DFT results

MoSSe (space group P3m1)
functional: LDA
V/N: 18.0 A^3/atom

Pt3OsY2Si4 (space group P-4m2)
functional: WC
density of states within about 0.2 eV of the Fermi energy: 0.324 states/eV per atom

Cu3Ni4LuO12 (space group Im-3)
functional: HSE06
computed bandgap energy: 0.00 eV

L12 TaCo3 (space group Pm-3m), +3% uniaxial strain along [111]
functional: HSE06
computed bandgap energy: 0.00 eV

PdNbSi (space group Pnma), -1.2% (010) biaxial strain
functional: PBEsol
E_strain: 3.255 meV atom⁻¹
⟨σ∥⟩ (tension positive): -3.038 GPa

LuZn2Ga (space group Cmcm)
functional: r2SCAN
V/N: 17.4 A^3/atom

PuGe2 (space group P6/mmm)
functional: HSE06
remark: not the ground state; doubtful: the cell isn't fully relaxed
V/N: 22.0 A^3/atom
experimental value: PuGe2 (I41/amd): volume = 19.36 Å³/atom (diffraction)

CrB-type vanadium monoboride (space group Cmcm), under uniaxial strain of -4.5% in the [010] direction
functional: optB88-vdW
density of states within about 0.2 eV of the Fermi energy: 0.295 states/eV per atom
Fermi velocity averaged over the Fermi surface: 3.616 10⁵ m/s

SnIrTiLi (space group F-43m), same cell size and shape as LiHfIrSn
functional: DD-PBE0
computed bandgap energy: 1.22 eV

InCdPt (space group P4/nmm)
functional: PBEsol
remark: without LO-TO splitting
highest Γ-point phonon frequency: 171 cm⁻¹

TiCoNiAl (space group F-43m)
functional: HSE06
computed bandgap energy: 0.00 eV

Pd5AuAgIn5 (space group Cm), -1% biaxial strain in the (100) plane
functional: PET-OMAD-S (machine-learned potential)
E_strain: 2.242 meV atom⁻¹
⟨σ∥⟩ (tension positive): -1.818 GPa

stannite-type copper zinc germanium sulfide, +3% [001] uniaxial strain, lateral dimensions fixed
functional: PBEsol
remark: doubtful: the gap is so narrow that the bands may be inverted
hole effective mass (harmonic mean over directions): 0.203 m_0

MgCd3SSe3 (space group P3m1), -1.5% biaxial strain in the (0001) plane
functional: PBEsol
V/N: 26.2 A^3/atom

Ni3PdGeSi3 (space group R3)
functional: SevenNet-0 (machine-learned potential)
V/N: 12.5 A^3/atom

LaMg4Sr3 (space group P4/mmm)
functional: HSE06
density of states within about 0.2 eV of the Fermi energy: 0.704 states/eV per atom

Mg3SeTe2 (space group P-3m1)
functional: r2SCAN
remark: without LO-TO splitting
highest Γ-point phonon frequency: 293 cm⁻¹

C10H4Sb2S2 (space group P2_1/c)
functional: r2SCAN+D4
density of states within about 0.4 eV of the Fermi energy: 0.087 states/eV per atom

Ir4CoEr (space group Cmmm), at p = 10 GPa
functional: PET-OMat-S (machine-learned potential)
V/N: 15.8 A^3/atom

Mo2VSi3C6 (space group P3m1)
functional: PET-OMat-S (machine-learned potential)
lowest zone-center optical phonon frequency (negative if imaginary): 58.28 cm⁻¹

ZnAl5Y4 (space group Amm2)
functional: PBEsol
computed bandgap energy: 0.00 eV

Ni7CoSi2Ge2 (space group Pm), -1% (010) biaxial strain
functional: PBEsol
density of states within about 0.4 eV of the Fermi energy: 0.476 states/eV per atom
E_strain: 1.936 meV atom⁻¹
⟨σ∥⟩ (tension positive): -2.867 GPa

La6GeBi2 (space group Amm2)
functional: PBEsol
V/N: 31.3 A^3/atom

Cu2O (space group Imma)
functional: PBEsol
E_f: -0.29 eV per atom
experimental value: Cu2O (cubic, Pn-3m): formation enthalpy = -168.6 kJ/mol